DFT results

nickel cyanamide (space group P-6m2), 4 GPa by PBEsol → volume per atom 8.8 Å3/atom; vs experiment: NiCN2 (P63/mmc) at ambient pressure: volume = 9.98 Å³/atom (293 K, diffraction)
P2SSe2 (space group C2/m) by r2SCAN+D3(BJ) → volume per atom 22.0 Å3/atom
SiCl4 (space group I-43m) by CHGNet 0.3.0+D3(BJ) (machine-learned potential) → volume per atom 30.9 Å3/atom
TaSi (space group Pnma) by r2SCAN → volume per atom 15.2 Å3/atom
SnSi3 (space group R-3m) by r2SCANh → volume per atom 23.4 Å3/atom
AlIrTaLi (space group F-43m), 8 GPa by LDA → volume per atom 13.4 Å3/atom
PdK2Se2 (space group Immm) by PBEsol → volume per atom 26.3 Å3/atom
Sr2H3Br (space group P-3m1) by BLYP → volume per atom 19.3 Å3/atom
AuLaOS (space group P4/nmm) by PET-OMAD-S (machine-learned potential) → volume per atom 18.1 Å3/atom
omega-phase zirconium by MS2 → volume per atom 22.8 Å3/atom; vs experiment: Zr (Im-3m): volume = 23.72 Å³/atom (diffraction)
Rh2YCa (space group Fm-3m) by r2SCAN → volume per atom 19.6 Å3/atom
PtZn2O4 (space group Cmmm) by HSE06 → volume per atom 11.4 Å3/atom
Sr2YInAg2Se6 (space group Cm) by PBEsol → volume per atom 24.8 Å3/atom
CdZn2Mg3Cl6 (space group C2/m) by PBEsol (remark: doubtful: it relaxed to a cell whose proportions differ from the given one's by over 8%) → volume per atom 25.8 Å3/atom
zincblende gallium(III) antimonide by AFQMC → volume per atom 28.1 Å3/atom
AgRuY2C (space group P4/mmm) by MS-PBEl → volume per atom 19.4 Å3/atom
InAg5F8 (space group I-4) by HSE06 → volume per atom 13.8 Å3/atom
B20 nickel monosilicide (space group P213), -2.4% strain applied along the [111] axis by AM05 → volume per atom 11.0 Å3/atom; vs experiment: unstrained NiSi (Pnma): volume = 12.10 Å³/atom (diffraction)
ScAgO (space group P4/nmm) by HSE06 → volume per atom 16.0 Å3/atom
PtIr2Cu3 (space group P-6m2), +1.5% biaxial strain in the (0001) plane by HSE06 → volume per atom 13.7 Å3/atom
In2TeSe (space group P4mm) by MACE-MPA-0 (machine-learned potential) → volume per atom 29.1 Å3/atom
TiW3N4 (space group P3m1) by PBEsol → volume per atom 11.6 Å3/atom
HgAg2GeTe4 (space group I-42m) by PET-OMat-S (machine-learned potential) → volume per atom 33.3 Å3/atom
SnCu2Y (space group Fm-3m) by HSE06 → volume per atom 18.1 Å3/atom
Pt6Fe3Sc2Zr (space group C2/m) by HSE06 → volume per atom 15.7 Å3/atom
YCdRbF6 (space group P312) by HSE06 → volume per atom 20.5 Å3/atom
Al3Pt2 (space group P-3m1) by HSE06 → volume per atom 15.9 Å3/atom
TiSiC2 (space group P63mc), under biaxial strain of -1.5% in the (10-10) plane by PBEsol → volume per atom 11.3 Å3/atom
InLaSi2 (space group P-3m1) by LDA → volume per atom 22.4 Å3/atom
ZrNiCuSi2 (space group I-4m2), -2.4% uniaxial strain along [100] by LDA → volume per atom 13.2 Å3/atom
ZnAgZr (space group P-6m2) by r2SCAN-L → volume per atom 17.9 Å3/atom
A15 Nb3Si, under biaxial strain of +2% in the (001) plane by mBEEF → volume per atom 16.6 Å3/atom; vs experiment: unstrained Nb3Si (Pm-3m): volume = 18.79 Å³/atom (diffraction)